AgPoI (P4/nmm, #129) by r²SCAN+rVV10 => transparency bandwidth above the lowest plasmon energy 0.00 eV, width of the hyperbolic energy window 2.49 eV, chroma 23, L* 84, redness (a*) -8, CIELAB yellow-blue coordinate b* 22
MoSi2-type Zr2Pd (I4/mmm, #139) by r²SCAN => theoretical bandgap energy 0.00 eV
Sr(PF6)F (P-1, #2) by r²SCAN => theoretical bandgap energy 7.80 eV
(PCl3)(PI3) (P31m, #157) by rev-vdW-DF2 => E_form -0.39 eV atom⁻¹
ilmenite-type MgGeO3 (R-3, #148) by HSE06 => theoretical minimum direct energy gap 6.14 eV; vs lab value: MgGeO3 (Pbca): optical gap 5.68 eV (polycrystal, 295 K, diffuse reflectance)
CuTe (R-3m, #166) by phonons alone in r²SCAN, at 300 K => electron mean free path λ at 300 K (r2SCAN) 5.9 nm
KAsH2 (C2, #5) by r²SCAN => mean atomic volume 21.2 Å³/atom
Yb2PbH2 (I4/mmm) by r²SCAN (remark: the magnetic order is undecided) => maximum atomic magnetic moment μ_max 0.22 μ_B, μ0M 0.06 T, Fermi-level spin polarization magnitude 89 %, energy change from FM to the most stable non-FM ordering 1 meV per magnetic atom
HgTaS2 (P-6m2) by r²SCAN => mean atomic volume 22.6 Å³/atom
LuNbO4 (P2/c, #13) by HSE06 => theoretical bandgap energy 4.97 eV
Tl4BaI6 (C2/m, #12) by r²SCAN+rVV10 => mean atomic volume 45.4 Å³/atom
HfSi17N24 (Pm, #6) by r²SCAN => E_form -1.27 eV atom⁻¹
Na2Sn2O3 (I213), element: Na by a learned potential, harmonic, on a structure that the potential relaxed and DFT didn't => lowest Γ-point optical phonon frequency from a machine-learned potential (negative if imaginary) 73 cm-1, MLIP highest zone-center phonon frequency without the non-analytical correction 638 cm-1, lowest vibrational wavenumber among modes that double the unit cell (machine-learned force field, negative when imaginary) 39 cm-1, frequency of the most unstable phonon mode with a machine-learned interatomic potential (negative, or 0 if all modes are stable) 0 cm-1, highest phonon frequency from a machine-learned interatomic potential 712 cm-1, mean phonon frequency ⟨ω⟩ (MLIP) 227 cm-1
CaPb3I8 (R-3m, #166) by r²SCAN+rVV10 => E_form -1.01 eV atom⁻¹
LaThC2 (R-3m, #166) by r²SCAN => theoretical bandgap energy 0.00 eV
Ca2Ru2Si (Immm, #71) by r²SCAN => net magnetization 0.00 μB per atom
TbRu2CP (Cmcm, #63) by r²SCAN => ρ 9.20 g/cm3, energy above the convex hull of competing phases -43 meV per atom, total DOS at the Fermi energy 0.31 per eV per atom
K2VMo5S6 (Pm) by PBE => E_form -0.83 eV atom⁻¹
CsK2CuSi4 (Ama2) by r²SCAN => mean atomic volume 31.9 Å³/atom
TaOCl2 (C2/m, #12) by HSE06 => optical permittivity ε_opt 3.89, frequency of the lowest-lying optic mode at the zone centre 61 cm-1, highest Γ-point phonon frequency including LO–TO splitting 860 cm-1, largest principal component of the Born dynamical charge on tantalum 8.97 e, maximum principal refractive index n_max 2.21
Sc2(CN2)3 (P63/mcm) by r²SCAN => optical permittivity ε_opt 4.19, frequency of the lowest-lying optic mode at the zone centre 35 cm-1, highest Γ-point phonon frequency including LO–TO splitting 2274 cm-1
LaCuOS (P4/nmm, #129) by r²SCAN, of the electrons alone, at long wavelengths => refractive index n 2.582, Δn 0.199
MgZnGe2As4 (I-4) by DD-RSH-CAM with spin-orbit coupling => theoretical bandgap energy 1.30 eV
Er2PdSn6 (Cmmm, #65) by r²SCAN => ρ 8.65 g/cm3, total DOS at the Fermi energy 0.317 per eV per atom